Task: estimate the GGA-PBEsol result for Ge3Si in P-6m2 (+1% uniaxial strain along [0001]).
Answer: mean atomic volume 22.3 Å³/atom

Task: estimate the PET-OMAD-S (machine-learned potential) result for Zr4In2BO in P-3m1 (at 6 GPa).
Answer: mean atomic volume 17.1 Å³/atom

Task: estimate the MACE-MPA-0 (machine-learned potential) result for LaLuAl<sub>2</sub>O<sub>6</sub> in Imm2.
Answer: mean atomic volume 10.7 Å³/atom

Task: estimate the GGA-PBEsol result for CdCrTe<sub>2</sub> in R3m.
Answer: mean atomic volume 31.2 Å³/atom

Task: estimate the rev-vdW-DF2 result for MgZnO2 in R-3m.
Answer: mean atomic volume 9.9 Å³/atom

Q: What does SevenNet-0 (machine-learned potential) give for CaPbS<sub>2</sub> in R-3m?
A: The mean atomic volume is 25.4 Å³/atom.

Q: What does GGA-PBEsol give for Ga<sub>2</sub>AsCl in Pmn2<sub>1</sub> (+2% (001) biaxial strain)?
A: The mean atomic volume is 26.5 Å³/atom.

Q: What does GGA-PBEsol give for SnSiO4 in Cmmm (+3% biaxial strain in the (001) plane)?
A: The mean atomic volume is 10.4 Å³/atom.

Task: estimate the GGA-PBE result for SnGePb<sub>14</sub> in P-42m.
Answer: mean atomic volume 42.1 Å³/atom

Q: What does r2SCAN meta-GGA give for B2 MgAg?
A: The mean atomic volume is 18.0 Å³/atom.
In the lab, it shows a volume of 16.85 Å³/atom (diffraction).

Task: estimate the SevenNet-0 (machine-learned potential) result for W<sub>3</sub>MoO<sub>12</sub> in P4/mmm (-0.5% (001) biaxial strain).
Answer: mean atomic volume 14.2 Å³/atom

Q: What does PET-OMAD-S (machine-learned potential) give for BaCaW<sub>2</sub>O<sub>8</sub> in I-4 (-1.5% (001) biaxial strain)?
A: The mean atomic volume is 14.5 Å³/atom.

Q: What does PBE+D3(BJ) give for W<sub>3</sub>TiS<sub>6</sub>Se<sub>2</sub> in Imm2?
A: The mean atomic volume is 18.2 Å³/atom.

Q: What does GGA-PBEsol give for In<sub>5</sub>AlSbPAs<sub>4</sub> in Pm?
A: The mean atomic volume is 28.2 Å³/atom.

Task: estimate the DFT-LDA result for cinnabar-type HgSe in P3<sub>2</sub>21 (+2.25% (0001) biaxial strain).
Answer: mean atomic volume 24.5 Å³/atom
As measured, unstrained HgSe (F-43m) has a volume of 27.98 Å³/atom (diffraction).

Q: What does GGA-PBE give for Pt<sub>2</sub>Al<sub>3</sub> in P-3m1?
A: The mean atomic volume is 16.3 Å³/atom.

Q: What does r2SCAN meta-GGA give for ZrSi2-type HfSi<sub>2</sub>?
A: The mean atomic volume is 16.2 Å³/atom.
When it is measured, the volume is 16.23 Å³/atom (diffraction).

Task: estimate the PBE+rVV10L result for fcc Ti.
Answer: mean atomic volume 17.2 Å³/atom
Experiment gives Ti (P63/mmc) a volume of 17.66 Å³/atom (diffraction).

Q: What does GFN1-xTB (tight binding) give for w-BN (+1% (10-10) biaxial strain)?
A: The mean atomic volume is 6.0 Å³/atom.
In the lab, unstrained BN (F-43m) shows a volume of 5.91 Å³/atom (diffraction).

Task: estimate the PET-MAD-S 1.6 (machine-learned potential) result for Li<sub>2</sub>TaNbO<sub>6</sub> in R3.
Answer: mean atomic volume 11.1 Å³/atom

Q: What does PET-OMat-S+D3(BJ) (machine-learned potential) give for MnBi<sub>2</sub>Te<sub>4</sub> in R-3m (uniaxial [11-20] strain of -4.5%)?
A: The mean atomic volume is 30.1 Å³/atom.
In experiments on unstrained MnBi2Te4 (R-3m), the volume is 31.69 Å³/atom (diffraction).

Q: What does r2SCAN+D4 give for wurtzite AlP?
A: The mean atomic volume is 20.3 Å³/atom.

Task: estimate the DFT-LDA result for PbMgSe<sub>2</sub> in P3m1 (2 GPa).
Answer: mean atomic volume 29.0 Å³/atom

Q: What does r2SCAN meta-GGA give for TaTi2Al6 in C222 (at 10 GPa)?
A: The mean atomic volume is 15.4 Å³/atom.

Task: estimate the GGA-PBEsol result for Ruddlesden-Popper Sr<sub>2</sub>ZrO<sub>4</sub>.
Answer: mean atomic volume 15.3 Å³/atom

Task: estimate the SevenNet-l3i5 (machine-learned potential) result for InAl<sub>2</sub>P<sub>3</sub> in P3m1 (8 GPa).
Answer: mean atomic volume 20.5 Å³/atom

Q: What does PBE+D3 give for InLiH<sub>2</sub>F<sub>2</sub> in R3m (8 GPa)?
A: The mean atomic volume is 9.9 Å³/atom.

Task: estimate the GGA-PBE result for In<sub>2</sub>AsSb in P3m1.
Answer: mean atomic volume 33.0 Å³/atom

Task: estimate the GGA-PBE result for HgZnTe<sub>2</sub> in P6<sub>3</sub>mc.
Answer: mean atomic volume 33.1 Å³/atom

Task: estimate the SevenNet-l3i5 (machine-learned potential) result for B2 VMn.
Answer: mean atomic volume 11.9 Å³/atom
In the lab, it shows a volume of 12.19 Å³/atom (diffraction).

Task: estimate the Stillinger-Weber (force field) result for HgZnS<sub>2</sub> in Cm.
Answer: mean atomic volume 22.3 Å³/atom

Q: What does DFT-LDA give for WZ AlAs (uniaxial [1-100] strain of -0.75%)?
A: The mean atomic volume is 22.4 Å³/atom.
Measurements on unstrained AlAs (F-43m) find a volume of 22.67 Å³/atom (diffraction).